Simulation summary

- PdAuIn2 [Fm-3m]: LDA formation enthalpy -0.32 eV atom⁻¹
- rhombohedral AgScO2 [R-3m]: PET-OMat-S (machine-learned potential) wavenumber of the lowest-lying optical phonon at the Brillouin zone centre (negative if imaginary) -267.2 cm^-1
- trigonal SrCu2Se2 [P-3m1]: r²SCAN orientationally averaged effective hole mass (harmonic average) 0.295 m_0
- trigonal Sn6SiC [P3m1], -0.75% biaxial strain in the (0001) plane: BEEF-vdW mean density of states in a window of roughly ±0.2 eV centred on EF 0.315 states/eV per atom, energy difference ΔE with respect to the unstrained lattice 0.952 meV atom⁻¹, average in-plane stress (tensile positive) -0.622 GPa
- HP1-silicon(IV) sulfide [P2_1/c], +1.6% uniaxial strain along [010]: HSE06+D3 (remark: without LO-TO splitting) maximum zone-center phonon frequency (no LO-TO splitting) 616 cm^-1; vs experiment: unstrained SiS2 (bulk chain structure of edge-sharing tetrahedra, Ibam): highest zone-centre phonon = 630 cm⁻¹ (Raman)
- triclinic Ba2LaRuO6 [P-1], +1% biaxial strain in the (100) plane, other dimensions held: rev-vdW-DF2 (remark: not the ground state) maximum spin magnetic moment on a single atom 1.949 μB; vs experiment: unstrained Ba2LaRuO6 (P-1): ordered moment = 1.96 μB (powder, for Ru, neutron diffraction)
- tetragonal Au2CuVTe4 [P-42m]: HISS incompressibility 29 GPa
- orthorhombic K2Pd3Se4 [Fmmm]: HISS computed lowest direct bandgap 2.187 eV, orientationally averaged effective hole mass (harmonic average) 0.976 m_0
- LiMgP [R-3m]: r²SCAN mass per unit volume 1.906 g/cm³, avg. NN distance rNN 2.564 Å, a-axis length 4.249 Å, unit cell dimension c 20.80 Å, ⟨d⟩ from the Mg site to its 4 NNs 2.583 Å
- tetragonal Ti4Cu3Hg [I4/mmm]: r²SCAN a-axis length 5.501 Å, unit cell dimension c 7.995 Å, mass per unit volume 7.999 g/cm³, avg. NN distance rNN 2.751 Å
- tetragonal LuScAs2O8 [I-4m2], +4.5% shear strain between [001] and [100]: r²SCAN avg. NN distance rNN 1.765 Å
- orthorhombic La2Br4ICl [Amm2], +1.2% shear strain between [010] and [100]: GGA-PBEsol (remark: without LO-TO splitting) maximum zone-center phonon frequency (no LO-TO splitting) 216 cm^-1